Calculated properties

FeGaAlO$_{4}$ (space group Imma, no. 74) was studied in PBE+U, where its largest single-site spin moment (m$_{max}$) equals 3.730 Bohr magnetons.

As measured, unstrained NiAs2O6 (P-31m) has an ordered moment of 2.11 μB (for Ni). NiAs$_{2}$O$_{6}$ (space group P-31m, no. 162) (+2% biaxial strain in (0001), no Poisson relaxation) was studied in DFT-PBE, where its largest single-site spin moment (m$_{max}$) equals 1.654 Bohr magnetons, its E(ε) − E(0) equals 11.10 meV atom⁻¹ and its average in-plane normal stress (+ tensile, − compressive) equals 8.857 GPa.

MgNiCr4O8 (space group F-43m) (+3.6% biaxial strain in the (111) plane, other dimensions held) was studied in DFT-PBEsol (remark: doubtful: a reported test of magnetic order or of stability may not show what is said of it), where its largest single-site spin moment (m$_{max}$) equals 2.389 Bohr magnetons.

Experiment gives unstrained CsMnI3 (P63/mmc) an ordered moment of 3.7 μB (for Mn, at a low temperature, by neutron scattering). CsMnI3 (space group P63/mmc) (+2.4% shear strain between [1-100] and [0001]) was studied in DFT (LDA), where its largest single-site spin moment (m$_{max}$) equals 4.202 Bohr magnetons, its E(ε) − E(0) equals 0.320 meV atom⁻¹ and its τ equals 0.126 GPa.

Within DFT-r2SCAN, Cs4Fe3NiF12 (space group Im-3m) is found to have a largest single-site spin moment (m$_{max}$) of 3.710 Bohr magnetons.

Measurements on unstrained NaMnF4 (P21/c) find an ordered moment of 3.5 μB (for Mn, 4 K, neutron powder diffraction). Within DFT-PBE, NaMnF$_{4}$ (space group P2$_{1}$/c, no. 14) (+2% isotropic strain within the (001) plane) is found to have a largest single-site spin moment (m$_{max}$) of 3.686 Bohr magnetons, an E(ε) − E(0) of 1.678 meV atom⁻¹ and an average in-plane normal stress (+ tensile, − compressive) of 1.370 GPa.

Within DFT-PBE, Cr$_{2}$Cu$_{9}$Sb$_{3}$ (space group Pm, no. 6) is found to have a largest single-site spin moment (m$_{max}$) of 3.120 Bohr magnetons.

SrLa$_{2}$MnO$_{5}$ (space group I4/mcm, no. 140) was studied in PBE+U, where its largest single-site spin moment (m$_{max}$) equals 4.440 Bohr magnetons.

In the lab, unstrained FeF3 (rhombohedral, R-3c) shows an ordered moment of 4.45 μB (for Fe, neutron diffraction). rhombohedral ferric fluoride (+3% isotropic strain within the (0001) plane) was studied in HSE03, where its largest single-site spin moment (m$_{max}$) equals 4.136 Bohr magnetons.

La$_{2}$RuAlO$_{6}$ (space group I4/m, no. 87) was studied in HSE03 (remark: doubtful: the run may have ended in a false, metastable or unconverged electronic or spin state), where its largest single-site spin moment (m$_{max}$) equals 0.608 Bohr magnetons.

Within PW91, Cr$_{2}$Nb$_{4}$C$_{3}$ (space group P-3m1, no. 164) (in the unit cell of Ta$_{2}$Nb$_{4}$C$_{3}$) is found to have a largest single-site spin moment (m$_{max}$) of 0.000 Bohr magnetons.

Li$_{2}$FeSi$_{2}$O$_{6}$ (space group C2/c, no. 15) was studied in DFT-r2SCAN, where its largest single-site spin moment (m$_{max}$) equals 3.610 Bohr magnetons.

GdYNi$_{10}$ (space group Pmmm, no. 47) was studied in PBE+U, where its largest single-site spin moment (m$_{max}$) equals 6.930 Bohr magnetons.

Within PBE+U, MgFeGaO$_{4}$ (space group Ccc2, no. 37) is found to have a largest single-site spin moment (m$_{max}$) of 4.260 Bohr magnetons.

Within DFT-r2SCAN, BaLaCo$_{2}$O$_{6}$ (space group P4/mmm, no. 123) (alternating spin-up and spin-down (001) planes) (remark: doubtful) is found to have a largest single-site spin moment (m$_{max}$) of 1.870 Bohr magnetons.

In the lab, TiFeO3 (R-3) shows an ordered moment of 4 μB (for Fe, approximate, neutron diffraction). Within PBE+U, ilmenite TiFeO$_{3}$ (space group R-3, no. 148) is found to have a largest single-site spin moment (m$_{max}$) of 3.591 Bohr magnetons.

Gd$_{4}$Ir$_{7}$Ga$_{6}$ (space group Im-3m, no. 229) was studied in PBE+U, where its largest single-site spin moment (m$_{max}$) equals 6.890 Bohr magnetons.

Experiment gives LiCrTe2 (P-3m1) an ordered moment of 2.36 μB (for Cr, 4 K, neutron powder diffraction). Within AM05, LiCrTe2 (space group P-3m1) is found to have a largest single-site spin moment (m$_{max}$) of 3.301 Bohr magnetons.

In experiments on unstrained FeC2N2S2 (C2/m), the ordered moment is 4.95 μB (for Fe, 10 K, neutron powder diffraction). Within optB88-vdW, FeC2N2S2 (space group P-1) (+1.6% biaxial strain in the (001) plane) is found to have a largest single-site spin moment (m$_{max}$) of 1.859 Bohr magnetons.

Experiment gives unstrained NaCrSe2 (R-3m) an ordered moment of 2.3 μB (for Cr, neutron diffraction). NaCrSe2 (space group R-3m) (+3% shear strain between [0001] and [1-100]) was studied in DFT-PBEsol, where its largest single-site spin moment (m$_{max}$) equals 2.793 Bohr magnetons, its E(ε) − E(0) equals 1.604 meV atom⁻¹ and its τ equals 0.872 GPa.

Within DFT-PBE, LiCrPO$_{4}$ (space group I-4, no. 82) is found to have a largest single-site spin moment (m$_{max}$) of 3.974 Bohr magnetons.

Measurements on unstrained InSbNi2O6 (trigonal corundum-related Ni3TeO6 type, R3) find an ordered moment of 1.89 μB (for Ni, 1.7 K, neutron powder diffraction). Within DFT-PBEsol, InSbNi$_{2}$O$_{6}$ (space group R3, no. 146) (-1% isotropic strain within the (0001) plane) is found to have a largest single-site spin moment (m$_{max}$) of 1.378 Bohr magnetons, an E(ε) − E(0) of 1.942 meV atom⁻¹ and an average in-plane normal stress (+ tensile, − compressive) of -2.856 GPa.

Co$_{3}$In$_{4}$Ga$_{3}$ (space group Im-3m, no. 229) was studied in DFT-PBE, where its largest single-site spin moment (m$_{max}$) equals 0.690 Bohr magnetons.

When KRuO4 (I41/a) is measured, the ordered moment is 0.57 μB (for Ru, 3.5 K, neutron powder diffraction). Within DFT-PBE, KRuO4 (space group I41/a) is found to have a largest single-site spin moment (m$_{max}$) of 0.466 Bohr magnetons.